{"formula": "SnPSe3", "sg": "#14", "case": "substitutional Ga impurity at the Sn site (Ga(Sn)), substituted fraction x = 1/8", "measured": "undoped SnPSe3 (P21/c): band gap 1.73 eV (single crystal)", "xc": "TASK", "calculated widest gap near the Fermi level [eV]": 1.632, "calculated gap between filled and empty levels [eV]": 0.000}
{"formula": "Mg4Sc4Sn4PN11", "sg": "P1", "case": "close pair", "xc": "DFT-HSE06", "remark": "doubtful: the cells may differ in a second way, such as a distortion that only some of them made, so their differences needn't come from the stated change", "calculated widest gap near the Fermi level [eV]": 2.516, "calculated gap between filled and empty levels [eV]": 2.516}
{"formula": "LiSr2SiO4F", "sg": "P21/m", "case": "Sn substituting for Si, 1 in 4", "xc": "DFT-HSE06", "calculated widest gap near the Fermi level [eV]": 5.011, "calculated gap between filled and empty levels [eV]": 5.011}
{"formula": "W3MoSe3Te5", "sg": "#8", "xc": "r2SCAN0", "calculated widest gap near the Fermi level [eV]": 1.792, "calculated gap between filled and empty levels [eV]": 1.792}
{"formula": "YSc6InN8", "sg": "#12", "case": "substitutional O impurity at the N site (O(N)) (next to 4 Sc and 2 Y), substituted fraction x = 1/16", "xc": "DFT-HSE06", "calculated widest gap near the Fermi level [eV]": 1.546, "calculated gap between filled and empty levels [eV]": 0.000}
{"formula": "cubic ZnS", "case": "substitutional Pt impurity at the Zn site (Pt(Zn)), substituted fraction x = 1/16", "measured": "undoped ZnS (zinc-blende, F-43m): band gap 3.67 eV (298 K, direct, optical absorption)", "xc": "DFT-HSE06", "remark": "doubtful: the run may have ended in a false, metastable or unconverged electronic or spin state", "calculated widest gap near the Fermi level [eV]": 1.302, "calculated gap between filled and empty levels [eV]": 0.384}
{"formula": "ZnMoO4", "case": "substitutional Cd impurity at the Zn site (Cd(Zn)) in a sheet, substituted fraction x = 1/6", "xc": "HISS", "calculated widest gap near the Fermi level [eV]": 5.124, "calculated gap between filled and empty levels [eV]": 5.124}
{"formula": "Na3NbS2Se2", "sg": "Fmm2", "case": "P substituting for Se, 1 in 8", "xc": "DD-RSH-CAM", "calculated widest gap near the Fermi level [eV]": 1.413, "calculated gap between filled and empty levels [eV]": 0.908, "net spin moment of the cell [μB]": 1, "largest spin moment on one atom [μB]": 0.405}
{"formula": "Sr2CaMoN4", "sg": "#31", "case": "neutral native Sr interstitial (Sr(i)), 32-atom supercell", "xc": "DFT (LDA)", "calculated widest gap near the Fermi level [eV]": 1.713, "calculated gap between filled and empty levels [eV]": 0.410}
{"formula": "ScBi2S4Br", "sg": "#12", "xc": "DFT-HSE06", "calculated widest gap near the Fermi level [eV]": 2.585, "calculated gap between filled and empty levels [eV]": 2.585}
{"formula": "PbFCl-type LaSF", "measured": "band gap 2.71 eV (powder, diffuse reflectance)", "xc": "DFT (LDA)", "calculated widest gap near the Fermi level [eV]": 1.233, "calculated gap between filled and empty levels [eV]": 1.233}
{"formula": "Ca8AuBi5", "sg": "#82", "case": "neutral missing Bi atom (v(Bi)) (site 1 of 2), 28-atom supercell", "xc": "HSE12s", "calculated widest gap near the Fermi level [eV]": 0.856, "net spin moment of the cell [μB]": 1, "largest spin moment on one atom [μB]": 0.035}
{"formula": "SrSnO3", "sg": "#20", "case": "neutral missing O atom (v(O)) (site 2 of 4), 40-atom supercell", "measured": "undoped SrSnO3 (Pnma): band gap 4.0 eV (approximate value)", "xc": "GW (G0W0@r2SCAN)", "calculated widest gap near the Fermi level [eV]": 2.127, "calculated gap between filled and empty levels [eV]": 2.127}
{"formula": "SbVO4", "sg": "#109", "case": "neutral missing vanadium atom (Va(V)), 24-atom supercell", "xc": "sX-LDA", "remark": "doubtful", "calculated widest gap near the Fermi level [eV]": 2.257}
{"formula": "α-Zn3P2", "case": "substitutional Te impurity at the P site (Te(P)) (site 1 of 3), substituted fraction x = 1/16", "measured": "undoped Zn3P2 (P42/nmc): band gap 1.5 eV (300 K, direct)", "xc": "DFT-HSE06", "calculated widest gap near the Fermi level [eV]": 1.113, "calculated gap between filled and empty levels [eV]": 0.000}
{"formula": "CsK3Au2Sb2", "sg": "Pm", "xc": "DFT-HSE06", "calculated widest gap near the Fermi level [eV]": 1.353, "calculated gap between filled and empty levels [eV]": 1.353}
{"formula": "Rb2TaSCl5", "sg": "#107", "case": "substitutional As impurity at the S site (As(S)), substituted fraction x = 1/4", "xc": "DFT-PBEsol", "calculated widest gap near the Fermi level [eV]": 0.981, "calculated gap between filled and empty levels [eV]": 0.000}
{"formula": "In3Ga4P5As2", "sg": "#8", "case": "neutral P antisite on the As site (P(As)) (next to 1 Ga and 3 In), 42-atom supercell", "xc": "DFT-HSE06", "calculated widest gap near the Fermi level [eV]": 1.270, "calculated gap between filled and empty levels [eV]": 1.270}
{"formula": "RbNaPtF6", "sg": "#149", "case": "neutral missing F atom (v(F)), 27-atom supercell", "xc": "MS-B86bl", "calculated widest gap near the Fermi level [eV]": 1.528, "calculated gap between filled and empty levels [eV]": 1.528}
{"formula": "BaN3Cl", "sg": "#11", "case": "substitutional P impurity at the N site (P(N)) (3-fold site), substituted fraction x = 1/18", "xc": "DFT-PBEsol", "remark": "doubtful: it relaxed to a cell whose proportions differ from the given one's by over 8%", "calculated widest gap near the Fermi level [eV]": 2.692, "calculated gap between filled and empty levels [eV]": 2.692}
{"formula": "MgCdZnO3", "sg": "P-4m2", "xc": "DFT-HSE06", "calculated widest gap near the Fermi level [eV]": 2.264, "calculated gap between filled and empty levels [eV]": 2.264}
{"formula": "Ag2S", "sg": "#63", "case": "substitutional Pt impurity at the Ag site (Pt(Ag)) (6-fold site), substituted fraction x = 1/16", "measured": "undoped Ag2S (P21/c): band gap 1.1 eV (approximate)", "xc": "DFT-HSE06", "calculated widest gap near the Fermi level [eV]": 1.527, "calculated gap between filled and empty levels [eV]": 0.000}
{"formula": "Ga4Al3P3As4", "sg": "#44", "xc": "GAM", "calculated widest gap near the Fermi level [eV]": 1.643, "calculated gap between filled and empty levels [eV]": 1.643}
{"formula": "SrPdF4", "sg": "#140", "case": "substitutional K impurity at the Sr site (K(Sr)), substituted fraction x = 1/4", "xc": "DFT-HSE06", "calculated widest gap near the Fermi level [eV]": 2.691, "calculated gap between filled and empty levels [eV]": 0.000, "net spin moment of the cell [μB]": 1, "largest spin moment on one atom [μB]": 0.287}
{"formula": "Tl2Cu2ZrS4", "sg": "P-1", "case": "Se substituting for S (3-fold site), 1 in 12", "xc": "DFT-HSE06", "calculated widest gap near the Fermi level [eV]": 1.188, "calculated gap between filled and empty levels [eV]": 1.188}
{"formula": "Hf4SSe3Te4", "sg": "#6", "case": "neutral missing Hf atom (v(Hf)) (site 1 of 4), 24-atom supercell", "xc": "PBE0+SOC", "calculated widest gap near the Fermi level [eV]": 0.704, "calculated gap between filled and empty levels [eV]": 0.704}
{"formula": "Ga2Te5", "sg": "I4/m", "case": "Lu substituting for Te (4-fold site), 1 in 20", "measured": "Ga2Te5 (I4/m): smallest direct gap 1.36 eV (film, optical absorption corrected for scattering)", "xc": "r2SCAN+D3(BJ)", "calculated widest gap near the Fermi level [eV]": 0.954, "calculated gap between filled and empty levels [eV]": 0.000}
{"formula": "chalcopyrite AgGaSe2", "sg": "#122", "case": "substitutional Al impurity at the Ga site (Al(Ga)), substituted fraction x = 1/10", "measured": "undoped AgGaSe2 (I-42d): band gap 1.7 eV (optical absorption edge)", "xc": "DFT-HSE06", "calculated widest gap near the Fermi level [eV]": 1.501, "calculated gap between filled and empty levels [eV]": 1.501}
{"formula": "stannite Cu2CoGeS4", "case": "substitutional Ga impurity at the Ge site (Ga(Ge)), substituted fraction x = 1/4", "xc": "DFT-HSE06", "remark": "not the ground state; doubtful: the moment doesn't fit the electron count, so bands are partly filled on this k-mesh", "calculated widest gap near the Fermi level [eV]": 1.121, "calculated gap between filled and empty levels [eV]": 0.000, "net spin moment of the cell [μB]": 11.5, "largest spin moment on one atom [μB]": 2.495}
{"formula": "Na10SrSn12", "sg": "#217", "case": "neutral missing Na atom (v(Na)) (16-fold site), 46-atom supercell", "xc": "DFT-r2SCAN", "calculated widest gap near the Fermi level [eV]": 0.889, "calculated gap between filled and empty levels [eV]": 0.000}
{"formula": "ordered Ga0.75Al0.25As", "sg": "#156", "measured": "Ga0.75Al0.25As (alloy, F-43m): band gap 1.81 eV (film, 300 K, direct, reflectivity)", "xc": "Hartree-Fock", "calculated widest gap near the Fermi level [eV]": 6.947, "calculated gap between filled and empty levels [eV]": 6.947}
{"formula": "LiPVO4F", "sg": "#2", "case": "substitutional Sn impurity at the P site (Sn(P)), substituted fraction x = 1/4", "xc": "HISS", "remark": "doubtful", "calculated widest gap near the Fermi level [eV]": 3.756}